Computed values

Task: estimate the DFT (r2SCAN) result for magnesium scandium aluminum oxide (MgScAlO4) (R3m, No. 160).
Answer: bulk modulus 180 GPa
In the lab, MgScAlO4 (rhombohedral YbFe2O4-type layered, R-3m) shows a bulk modulus of 143 GPa (300 K, high-pressure synchrotron powder XRD).

Task: estimate the r²SCAN+rVV10 result for Pb9(ClO4)2F16 (R-3, No. 148).
Answer: bulk modulus 47 GPa

Task: estimate the DFT (r2SCAN) result for the Ag-Au-Zn compound AgAu6Zn2 (C2/m, No. 12).
Answer: bulk modulus 132 GPa

Q: What does DFT (r2SCAN) give for the La-Ir-Cu compound La2IrCu (Amm2, No. 38)?
A: The bulk modulus is 73 GPa.

Task: estimate the DFT (r2SCAN) result for the Hf-Rh-Ag compound Hf4RhAg (P4/mmm, No. 123).
Answer: bulk modulus 136 GPa

Q: What does r²SCAN+rVV10 give for Cs2SnSeS2 (C2/m, No. 12)?
A: The bulk modulus is 16 GPa.

Q: What does DFT (r2SCAN) give for the Ta-Mo compound Ta2Mo3 (I4/mmm, No. 139)?
A: The bulk modulus is 248 GPa.

Q: What does DFT (r2SCAN) give for uranium tungsten silicide (U2W3Si4) (P2_1/c, No. 14)?
A: The bulk modulus is 177 GPa.